Zn2Ba3O5 (space group Immm, No. 71) was studied in HSE06, where its calculated band gap equals 1.5 eV.

Within PBEsol, Ga3In2P4As (space group R3m, No. 160) is found to have a volume of 23 Å³/atom.

CaAuLi (space group Imm2) was studied in PBEsol, where its elastic Debye temperature equals 187.0 K.

NaRuF6 (space group P312) was studied in SevenNet-0 (machine-learned potential), where its lowest optical phonon at the zone centre (negative if imaginary) equals 58.96 cm⁻¹.

Sn13C (space group I-4m2, No. 119) was studied in PBEsol, where its density of states within about 0.4 eV of the Fermi level equals 0.219 states/eV per atom.

Ga2Y3ScN6 (space group P3m1, No. 156) was studied in PBEsol, where its volume equals 15 Å³/atom.

Within r²SCAN+rVV10, In4PAs2Sb (space group Pmm2, No. 25) (remark: doubtful: it includes the strain energy of another functional's geometry) is found to have a formation energy of -0.3 eV/atom.

Measurements on Ga2PAs (alloy, F-43m) find a band gap of 2.0 eV (300 K). CuPt-ordered Ga2PAs (space group R3m) was studied in TPSSh, where its calculated band gap equals 1.8 eV.

Within HISS, SnPbS2 (space group R-3m, No. 166) is found to have a volume of 25 Å³/atom.

Within PBEsol, Sc2MgO4 (space group Imma, No. 74) is found to have a bulk modulus of 160 GPa.

Within PBEsol, TiIn2ZnO6 (space group R3, No. 146) is found to have a volume of 12 Å³/atom.

Within r2SCAN, Cu4Ni2Sn3Sb3 (space group R32) is found to have a volume of 18 Å³/atom.

Within MACE-MPA-0 (machine-learned potential), TaTi2Ge (space group Fm-3m, No. 225) is found to have a lowest optical phonon at the zone centre (negative if imaginary) of 146.1 cm⁻¹.

Ga6InP7 (space group R3m, No. 160) (+2% biaxial strain in the (0001) plane, other dimensions held) was studied in r2SCAN (remark: without LO-TO splitting), where its highest zone-center phonon frequency equals 380 cm-1.

Within AM05, Sr2CdO3 (space group I4/mmm) (at 8 GPa) is found to have a volume of 15 Å³/atom.

MoHf2 (space group P-3m1, No. 164) was studied in PBEsol+DMFT, where its largest lasting moment of a d shell in the paramagnet equals 0.108 μB, its largest instantaneous moment of a d shell equals 1.764 μB and its mass enhancement of the quasiparticles equals 1.044.

Within LDA, Sc2MgGeO6 (space group P-3m1, No. 164) (+0.8% biaxial strain in the (0001) plane) (remark: doubtful: the gap is so narrow that the bands may be crossed or inverted) is found to have a calculated smallest direct gap of 0.076 eV.

Within DD-r²SCANH+SOC, NbTaGa2Ba2O10 (space group P-1, No. 2) (+2.4% biaxial strain in the (001) plane) is found to have a calculated band gap of 5.6 eV.

Within r2SCAN, SnIn2Au2Sb (space group R3m, No. 160) is found to have a lattice constant a of 4.624 Å, a lattice constant c of 24.11 Å, a density of 9.641 g/cm³ and a mean distance to the nearest neighbour of 2.859 Å.

Within PET-OMAD-S (machine-learned potential), ZnHgS2 (space group Pmn2_1, No. 31) is found to have a shear modulus (Hill average) of 23.09 GPa, a Young's modulus (Hill average) of 62.00 GPa, a Poisson's ratio (Hill average) of 0.343, a longitudinal speed of sound in a polycrystal of 3.934 km/s, a transverse speed of sound in a polycrystal of 1.924 km/s and an elastic Debye temperature of 229.7 K.

TiInSeS (space group R3m) (on the lattice of ZrInSeS) was studied in PBEsol+DMFT, where its largest lasting moment of a d shell in the paramagnet equals 0.296 μB, its largest instantaneous moment of a d shell equals 1.535 μB and its mass enhancement of the quasiparticles equals 1.251.

Within HSE06, HgMg3S4 (space group Cmmm, No. 65) is found to have a calculated band gap of 1.1 eV.

TaF2Cl2 (space group P2/c, No. 13) (at 4.5 GPa) was studied in r²SCAN+rVV10, where its volume equals 16 Å³/atom.

In5GaP6 (space group C222) was studied in PET-MAD-S 1.6 (machine-learned potential), where its shear modulus (Hill average) equals 33.49 GPa, its Young's modulus (Hill average) equals 86.05 GPa, its Poisson's ratio (Hill average) equals 0.285, its Vickers hardness (empirical estimate) equals 5.057 GPa, its longitudinal speed of sound in a polycrystal equals 4.895 km/s and its transverse speed of sound in a polycrystal equals 2.686 km/s.